First-principles data

formula & space group & system & expt. & functional & remark & result \\
\hline
hexagonal As$_{2}$RhSc$_{6}$ & P$\bar{6}$2m, #189 & - & - & PBEsol & - & bulk elastic modulus 91 GPa \\
tetragonal MnN$_{2}$Ni & I$\bar{4}$2d, #122 & - & - & PBEsol & without LO-TO splitting & highest phonon wavenumber at q = 0 (without LO–TO splitting) 703 cm⁻¹ \\
Hf4C3 & R-3m & (11-20) surface, 4.9 Å film & - & r²SCAN+SOC & - & vacuum work function 3.38 eV \\
NaBaHgBi & F-43m & - & - & PBEsol & - & arithmetic mean of the Voigt and Reuss shear moduli 11.84 GPa; VRH Young's modulus 31.09 GPa; elastic tensor component C$_{11}$ 46.33 GPa; elastic tensor component C$_{12}$ 18.25 GPa; elastic tensor component C$_{44}$ 10.57 GPa \\
monoclinic Al$_{3}$HfSc & C2, #5 & - & - & r²SCAN & - & average distance from Sc to its 13 nearest neighbors 3.115 angstrom \\
trigonal Cd$_{2}$S$_{3}$Te$_{3}$Zn$_{4}$ & P3m1, #156 & neutral missing Te atom (v$_{Te}$) (site 3 of 3), pure-element reservoirs, 48-atom supercell & - & r²SCAN+D3(BJ)-ATM+SOC & doubtful: it includes the strain energy of another functional's geometry & formation enthalpy 3.67 eV \\
tetragonal Ir$_{2}$Sc$_{3}$Zn (110) surface & P4/mmm, #123 & 6.7 Å slab & - & HSE06 & - & vacuum work function 3.85 eV \\
rhombohedral C$_{2}$CdNiO$_{6}$ & R$\bar{3}$, #148 & Li-for-Ni substitution (Li$_{Ni}$), on 1 of 7 sublattice sites & - & r²SCAN & - & lattice parameter along the a axis 4.754 angstrom; c-axis length 15.51 angstrom; mean distance between the dopant and its 6 nearest neighbours 2.129 angstrom; atomic volume change ΔΩ/Ω$_{0}$ -0.135 % \\
tetragonal CaF$_{4}$Mg & P4/mmm, #123 & - & - & LDA & doubtful: it includes the strain energy of another functional's geometry & CaF$_{2}$–MgF$_{2}$ mixing energy (Fm$\bar{3}$m endmembers as reference) 41.12 meV atom⁻¹ \\
tetragonal AlInMg (100) surface & P4/nmm, #129 & 6.2 Å slab & - & r²SCAN & doubtful & DOS within ~0.2 eV of E$_{F}$ 0.387 states/eV per atom \\
YbCo2 & Fd-3m & - & a = 7.12 Å (diffraction) & PBEsol & doubtful & lattice parameter along the a axis 6.881 angstrom \\
orthorhombic MgNiO$_{4}$Pd & Imma, #74 & Ir-for-Pd substitution (Ir$_{Pd}$), on 1 of 4 sublattice sites & - & BLYP & - & DOS within ~0.4 eV of E$_{F}$ 0.337 states/eV per atom; spin polarisation in the vicinity of the Fermi level 33.07 %; total magnetic moment per cell 6.685 Bohr magnetons; largest local spin magnetic moment μ$_{spin}$ 1.398 Bohr magnetons \\
orthorhombic Ba$_{3}$LaO$_{8}$RuZn & Amm2, #38 & - & - & HSE06 & - & theoretical density 6.604 g/cc; average nearest-neighbor distance 2.149 angstrom; lattice parameter along the a axis 5.624 angstrom; lattice constant b 5.649 angstrom; c-axis length 13.38 angstrom; average Ba nearest-neighbor distance 2.688 angstrom \\
monoclinic ordered GaP$_{0.125}$As$_{0.5}$Sb$_{0.375}$ & Cm, #8 & neutral missing Ga atom (v$_{Ga}$) (site 5 of 8), 32-site supercell & - & r²SCAN+D3(BJ) & doubtful & total magnetic moment per cell 0.119 Bohr magnetons; largest local spin magnetic moment μ$_{spin}$ 0.014 Bohr magnetons \\
tetragonal Ge$_{2}$MnRhSr & I$\bar{4}$m2, #119 & - & - & SevenNet-l3i5 (machine-learned potential) & - & lowest Γ-point phonon frequency excluding acoustic modes (imaginary reported as negative) 97.68 cm⁻¹ \\
monoclinic ordered BaGe$_{3}$Te$_{3.5}$Se$_{0.5}$ & Cm, #8 & - & - & PET-OMat-S (machine-learned potential) & - & Debye temperature from elastic wave velocities 141.0 K \\
ReNb3Se8 & - & 2D slab & - & HSE06 & - & DOS within ~0.4 eV of E$_{F}$ 0.116 states/eV per atom; largest local spin magnetic moment μ$_{spin}$ 0.443 Bohr magnetons \\
tetragonal Co$_{3}$Fe$_{5}$NiPd & P4mm, #99 & - & - & PBEsol & - & arithmetic mean of the Voigt and Reuss shear moduli 81.27 GPa; VRH Young's modulus 215.9 GPa; elastic tensor component C$_{11}$ 301.9 GPa; elastic tensor component C$_{12}$ 124.2 GPa; elastic tensor component C$_{13}$ 193.9 GPa; elastic tensor component C$_{33}$ 264.1 GPa \\
cubic AuBa$_{2}$Sr$_{6}$ & Fm$\bar{3}$m, #225 & - & - & OFR2 & doubtful & DOS within ~0.2 eV of E$_{F}$ 1.315 states/eV per atom \\
monoclinic Pt$_{2}$TiZn$_{2}$ (001) surface & C2/m, #12 & 13.3 Å slab & - & r²SCAN+SOC & - & vacuum work function 4.63 eV \\
Zr3CAs & Cmcm & - & - & PET-OMAD-S (machine-learned potential) & - & ΔE$_{f}$ -1.06 eV atom⁻¹ \\
trigonal I$_{2}$La$_{2}$Pb & P$\bar{3}$m1, #164 & neutral missing I atom (v$_{I}$), 35-site supercell & - & HSE06+D3(BJ) & - & calculated max. energy gap near E$_{F}$ 0.526 eV; calculated highest occupied to lowest unoccupied eigenvalue gap 0.000 eV \\
BaAl2O4 & Ama2 & - & BaAl2O4 (P6322): volume = 14.88 Å³/atom (diffraction) & SevenNet-l3i5 (machine-learned potential) & - & volume 15.4 A^3/atom \\
Ga6P5As & P31m & - & - & PBEsol & - & reciprocal of the direction-averaged inverse hole effective mass 0.231 mₑ; arithmetic mean of the Voigt and Reuss shear moduli 50.67 GPa; VRH Young's modulus 126.1 GPa; elastic tensor component C$_{11}$ 156.3 GPa; elastic tensor component C$_{12}$ 52.20 GPa \\